1. rhombohedral Bi2Sb2Se3Te3 (R3m), temperature: 300 K: r²SCAN+rVV10 lattice thermal conductivity 1.5 W/(m K), isotopically pure lattice thermal conductivity 1.5 W/(m K), lattice thermal conductivity in 100 nm grains 1.1 W/(m K), lattice thermal diffusivity 1.1 mm²/s, isochoric heat capacity 1.31 MJ/(m³ K), heat capacity weighted anharmonic linewidth percent of frequency 3.7
2. La3WO6(BO3) (P63): DFT (r2SCAN) (remark: signs depend on the cell's orientation) ions' part of the Pockels coefficient (r33) 2.82 pm/V, ions' part of the Pockels coefficient (r13) -0.27 pm/V, ions' part of the Pockels coefficient (r51) -0.14 pm/V, ions' part of the Pockels coefficient (r41) 0.14 pm/V
3. hexagonal indium monosulfide (P-6m2): HSE06 with spin–orbit coupling undoped conductivity over relaxation time (a, 900 K) 0.00011 ×10¹⁸ per Ω m s, undoped conductivity over relaxation time (c, 900 K) 0.00021 ×10¹⁸ per Ω m s
4. tetragonal CdSe5Zn4 (I-4m2): DFT (r2SCAN) electron Frohlich coupling 0.389, electron polaron binding 11 meV, electron polaron mass 0.13 m_e, hole Frohlich coupling 0.840, hole polaron binding 24 meV, mean longitudinal polar phonon 29 meV
5. 3R-molybdenum disulfide (R3m), negative charge carriers (e⁻): r²SCAN with spin–orbit coupling (remark: The undoped crystal's own electrons and holes change the coefficient by 10 μV/K or more up to 10¹⁸ per cm³ at 900 K, and the second set's often at heavier doping and lower temperature too. Those values hang on the gap, and on giving electrons and holes the same relaxation time. r2SCAN usually makes a gap too narrow. HSE06 gives these bands a gap of 1.41 eV) Seebeck coefficient at 300 K (doping 1e+18 per cm³) -648 μV/K, Seebeck coefficient at 300 K (doping 1e+19 per cm³) -450 μV/K, Seebeck coefficient at 300 K (doping 1e+20 per cm³) -255 μV/K, Seebeck coefficient at 300 K (doping 1e+21 per cm³) -89 μV/K
6. monoclinic BaF8Sc2 (C2/m), negative charge carriers (e⁻): HSE06 with spin–orbit coupling (remark: The electrons are so heavy that they may hop rather than move in bands, which the calculation assumes) Seebeck coefficient at 300 K (doping 1e+18 per cm³) -762 μV/K, Seebeck coefficient at 300 K (doping 1e+19 per cm³) -564 μV/K, Seebeck coefficient at 300 K (doping 1e+20 per cm³) -365 μV/K, Seebeck coefficient at 300 K (doping 1e+21 per cm³) -167 μV/K
7. rhombohedral MgMn3O7 (R-3), temperature: 600 K: r²SCAN+U median free path (heat carriers) 59 nm, median speed (heat carriers) 4.7 km/s, median lifetime (heat carriers) 11 ps
8. rhombohedral Ba3NbO8Sr3 (R-3m), temperature: 300 K: DFT (r2SCAN) (remark: metallic, and in good metals electrons carry most of the heat; the lattice part leaves out scattering by electrons, so may be too high) lattice thermal conductivity within one 100 nm grain (a) 1.2 W/(m K), lattice thermal conductivity within one 100 nm grain (b) 1.2 W/(m K), lattice thermal conductivity within one 100 nm grain (c) 1.3 W/(m K)
9. hexagonal Cu9LaMg2 (P63/mmc): DFT (r2SCAN) plasma energy 3.9 eV, root mean square Fermi speed 0.44 ×10⁶ m/s, states of both spins at Fermi level 0.43 per eV per atom, electron phonon coupling lambda 0.33, transport electron phonon coupling 0.32, phonon energy below which half of the transport coupling lies 14 meV
10. orthorhombic Ge2NdPd (Cmcm): DFT (r2SCAN) resistivity at 300 K 30 μΩ cm
11. gamma-manganese dioxide (C2/m): r²SCAN+U (remark: without LO-TO splitting) top optical phonon 806 cm⁻¹ [observed: MnO2 (lambda, delithiated spinel, Fd-3m): highest zone-centre phonon = 640 cm⁻¹ (powder, ex situ Raman mapping)]
12. cubic OScZr3 (Pm-3m): DFT (r2SCAN) plasma energy 4.2 eV, root mean square Fermi speed 0.35 ×10⁶ m/s, coupling weighted logarithmic mean phonon energy 17 meV, coupling weighted root mean square phonon energy 21 meV, lambda times mean square phonon energy 350 meV², phonon energy below which half of lambda lies 17 meV